First-principles data

Q: What does rMS-RPBEl give for Hf1 P1 Ti1 in P-62m, No. 189?
A: The density of electronic states g(E) within roughly 0.2 eV on either side of the Fermi level is 0.859 states/eV per atom.

Task: estimate the HSE result for Cd2 S1 Se3 Zn2 in R3m, No. 160.
Answer: calculated min. direct gap 1.620 eV

Q: What does HSE give for Ba1 O6 Ru1 Ti1 in P-31c, No. 163?
A: The calculated energy band gap is 0.00 eV.

Task: estimate the GGA-PBEsol result for Cd2 Pb2 Se5 Sn1 in P-1, No. 2.
Answer: V/N 25.4 A^3/atom

Task: estimate the r2SCAN+rVV10 result for Al1 Cr4 N3 in P6$_{3}$/mmc, No. 194.
Answer: density of electronic states g(E) within roughly 0.4 eV on either side of the Fermi level 0.433 states/eV per atom, spin polarisation near the Fermi level 12.60 % and largest on-site spin moment 2.838 μ_B

Q: What does r2SCAN-L give for Ag1 Al1 Mg3 Pt1 Y3 in P-6, No. 174?
A: The heat of formation is -0.53 eV/atom.

Q: What does SevenNet-l3i5 (machine-learned potential) give for Ca2Sn3O8 in C2/m?
A: The V/N is 14.4 A^3/atom.

Task: estimate the GGA-PBEsol result for Sn3 Tl5 in P4/mmm, No. 123.
Answer: density of electronic states g(E) within roughly 0.2 eV on either side of the Fermi level 0.486 states/eV per atom, C11 68.12 GPa, C12 20.90 GPa, C13 32.30 GPa, C33 54.22 GPa and C44 12.23 GPa

Task: estimate the PET-OMat-S (machine-learned potential) result for Al2 Co1 Ir2 Ti2 V1 in I222, No. 23.
Answer: Voigt–Reuss–Hill shear modulus 95.01 GPa, Young's modulus E in the Hill approximation 242.9 GPa, largest normal-mode wavenumber at the simulation cell's Brillouin-zone center 388.5 cm⁻¹, energy relative to the P-4m2 ordering with 100% unlike pairs 24.52 meV per atom, Poisson's ratio (Voigt–Reuss–Hill average) 0.278 and polycrystalline longitudinal sound velocity 5.705 km/s

Task: estimate the HSE result for Cd3 Mg2 S3 Se2 in Imm2, No. 44 (under uniaxial strain of +1% in the [001] direction, other dimensions fixed).
Answer: calculated min. direct gap 2.321 eV, energy relative to the unstrained structure 0.387 meV per atom and tension-positive uniaxial stress 0.663 GPa

Experimentally, unstrained TaS2 (3-layer polytype, R3m) has a = 3.32, c = 17.94 Å (powder X-ray diffraction). Experimentally, unstrained TaS2 (hexagonal, P63/mmc) has a density of 6.86 g/cm³.
Q: What does r2SCAN+D3(BJ) give for 3R-TaS2 in R3m (-1% biaxial strain in the (0001) plane)?
A: The cell length a is 3.288 angstrom, the c-axis length is 18.35 angstrom, the ρ$_{calc}$ is 7.107 g/cm^3, the mean distance to the closest neighbouring atom is 2.458 angstrom, the minimum first-shell coordination distance d$_{min}$ of S is 2.457 angstrom and the first-shell S bond distance (max.) is 2.460 angstrom.

Task: estimate the r²SCAN result for Al1 N7 Sc5 Y1 in R3m, No. 160.
Answer: calculated min. direct gap 1.380 eV

Q: What does SevenNet-l3i5 (machine-learned potential) give for Co4 Cu3 in R-3m, No. 166?
A: The C44 is 59.19 GPa, the Poisson's ratio (Voigt–Reuss–Hill average) is 0.361, the polycrystalline longitudinal sound velocity is 5.739 km/s, the S-wave velocity of the polycrystalline material is 2.680 km/s and the Debye temperature from elastic constants is 399.4 K.

Task: estimate the GGA-PBEsol result for Hf2ZrVN4 in Pmmm (at 9 GPa).
Answer: spin polarisation near the Fermi level 17.19 %, E$_{MAE}$ (easy axis > 0) 0.003 meV per atom, MAE per unit volume (positive for easy-axis anisotropy) 0.047 MJ/m³ and local orbital moment on the most magnetic species -0.015 μ_B

Task: estimate the r2SCAN+rVV10 result for Nb2 Ta1 Te8 W1 in Imm2, No. 44.
Answer: V/N 26.7 A^3/atom

Task: estimate the HSEsol+SOC result for Ni1 Ru5 W2 in Amm2, No. 38.
Answer: calculated energy band gap 0.00 eV